DFT results

r2SCAN+D4 run on LaAlN2 (I-42d) finished: bulk modulus = 143 GPa
r2SCAN+rVV10 run on Nb7S12F (P31m) finished: bulk modulus = 31 GPa
r2SCAN run on W4Ni5Pt3 (P2) finished: bulk modulus = 288 GPa
r2SCAN run on NiPt (R-3m) finished: bulk modulus = 236 GPa
r2SCAN run on MgRuAl2 (P4/mmm) finished: bulk modulus = 110 GPa
r2SCAN run on MgHf6N3S6 (P-31m) finished: bulk modulus = 95 GPa
r2SCAN+rVV10 run on La3MgN (Pm-3m) finished: bulk modulus = 60 GPa
r2SCAN run on δ-aluminium oxyhydroxide (Pmn21) finished: bulk modulus = 175 GPa; vs measured: bulk modulus = 162.9 GPa (single crystal, Brillouin scattering)
r2SCAN+rVV10 run on BiRh3Te2 (Cmcm) finished: bulk modulus = 139 GPa
r2SCAN run on Ag3CdGa2Te6 (Pm) finished: bulk modulus = 44 GPa
r2SCAN run on InSnF5 (P2/c) finished: bulk modulus = 25 GPa
r2SCAN+rVV10 run on IrAsSe (Pca21) finished: bulk modulus = 173 GPa
r2SCAN run on W2FeNiB2 (Pmn21) finished: bulk modulus = 310 GPa
r2SCAN run on FeSc15O24 (R-3) finished: bulk modulus = 183 GPa
r2SCAN run on InTa3S6 (P-62m) finished: bulk modulus = 38 GPa
r2SCAN run on Co3Ni2Pt (C2) finished: bulk modulus = 224 GPa